Simulation summary

* AlVO$_{4}$ (F-43m, No. 216): BLYP+U (remark: doubtful) directionally averaged hole effective mass (harmonic mean) 1.862 mₑ
* Ba$_{4}$SeTe$_{3}$ (Pmmm, No. 47), under biaxial strain of -2.4% in the (001) plane, other dimensions fixed: r2SCANh calculated E$_{g}$ 2.4 eV
* Pd3Te2 (R32): PET-OMat-S (machine-learned potential) cell volume per atom 22 A^3/atom
* monoclinic InAlGa2TeSe3 (No. 8), +0.8% biaxial strain in the (100) plane: LDA calculated E$_{g}$ 0.4 eV
* Tl$_{2}$SCl$_{6}$ (Immm, No. 71): r2SCAN+rVV10 (remark: doubtful) electron band mass 0.55 mₑ
* Hf$_{2}$InAlC (P4/mmm, No. 123): PBEsol lowest ω$_{opt}$(Γ) (< 0 if imaginary) 110.6 1/cm
* Sc$_{2}$AuAl$_{3}$ (Pmm2, No. 25): r²SCAN calculated density 5.531 g/cm^3, average nearest-neighbor distance 2.710 Å, a 3.231 Å, cell length b 4.450 Å, lattice constant c 7.680 Å, mean Au-site bond distance (CN = 3) 2.552 Å
* Mg$_{2}$Cu$_{3}$Ge (R-3m, No. 166): r²SCAN calculated E$_{g}$ 0.0 eV
* ScCo3B2 (P6/mmm): MACE-MPA-0 (machine-learned potential) cell volume per atom 10 A^3/atom; vs experiment: volume 10.23 Å³/atom (diffraction)
* Ta$_{5}$Pt (Cmmm, No. 65): PBEsol Debye temperature (elastic) 273.6 K
* Cu5Al3 (Cmmm): r²SCAN average DOS within approximately ±0.2 eV of the Fermi level 0.217 states/eV per atom
* InGaPSb (Cm): r²SCAN cell volume per atom 27 A^3/atom
* Ca2Cu2SbAs (Imma): r²SCAN heat of formation -0.8 eV/atom
* gamma′-Ni$_{3}$Al (Pm-3m, No. 221): MEAM (force field) cell volume per atom 11 A^3/atom
* GeIBr$_{2}$ (C2/m, No. 12), at a pressure of 8 GPa: HSE06+D3 a 6.326 Å, cell length b 10.60 Å, lattice constant c 6.868 Å, calculated density 5.504 g/cm^3, average nearest-neighbor distance 2.312 Å, shortest center-to-vertex distance in the I coordination polyhedron 2.449 Å
* Al$_{3}$P$_{2}$As (C222, No. 21): GFN1-xTB (tight binding) G$_{Hill}$ 35.15 GPa, aggregate Young's modulus Y (VRH) 90.20 GPa, ν$_{H}$ 0.283, empirically estimated Vickers hardness 5.308 GPa, isotropic aggregate V$_{P}$ 6.426 km/s, transverse sound velocity v$_{t}$ of the polycrystalline aggregate 3.535 km/s
* YAu2Al (Fm-3m): PET-OMat-S (machine-learned potential) lowest ω$_{opt}$(Γ) (< 0 if imaginary) 62.22 1/cm
* LuTiSbO$_{6}$ (P312, No. 149): LDA electron band mass 0.81 mₑ
* BaPt$_{2}$B$_{2}$C (I4/mmm, No. 139): LDA average DOS within approximately ±0.2 eV of the Fermi level 0.163 states/eV per atom
* Cd2MnI5Cl (Cm), +1.5% uniaxial strain along [100]: DSH largest on-site spin moment 4.699 μ_B
* Ca2PF (Pmmn), +1% biaxial strain in the (001) plane: MACE-MPA-0 (machine-learned potential) cell volume per atom 22 A^3/atom
* BaTiN2 (No. 129): PBEsol (remark: doubtful: two programs disagree under PBEsol) directionally averaged hole effective mass (harmonic mean) 0.870 mₑ
* Zn$_{2}$Cd$_{2}$SeTe$_{3}$ (C2, No. 5): r²SCAN cell volume per atom 30 A^3/atom
* NbTaV (Imma, No. 74): SevenNet-l3i5 (machine-learned potential) lowest ω$_{opt}$(Γ) (< 0 if imaginary) 74.34 1/cm
* Mn2BiS (C2/m): r²SCAN a 6.536 Å, cell length b 3.775 Å, lattice constant c 7.070 Å, calculated density 7.021 g/cm^3, average nearest-neighbor distance 2.681 Å, average distance from S to its 6 nearest neighbors 2.605 Å
* Zr2NiSb (Amm2): HSE06 bulk modulus B 135 GPa
* Ni$_{6}$In$_{5}$Sn (R32, No. 155): HSE03 average DOS within approximately ±0.4 eV of the Fermi level 0.376 states/eV per atom
* In$_{3}$GaAs$_{3}$Sb (Pm, No. 6): HSE06 heat of formation -0.3 eV/atom
* GeTe2 (P-3m1), on the lattice of PtTe2: HSE06 average DOS within approximately ±0.2 eV of the Fermi level 0.425 states/eV per atom, Fermi velocity averaged over the Fermi surface 12.44 10⁵ m/s
* Ti$_{2}$W (C2/m, No. 12): EAM (force field) cell volume per atom 17 A^3/atom
* HgMoO4 (C2/c), +2.4% biaxial strain in the (100) plane: r²SCAN strain perpendicular to the (100) plane -1.679 %
* InGaSeTe (P3m1, No. 156), under biaxial strain of -1.5% in the (0001) plane, other dimensions fixed: MACE-MPA-0+D3(BJ) (machine-learned potential) lowest ω$_{opt}$(Γ) (< 0 if imaginary) 17.84 1/cm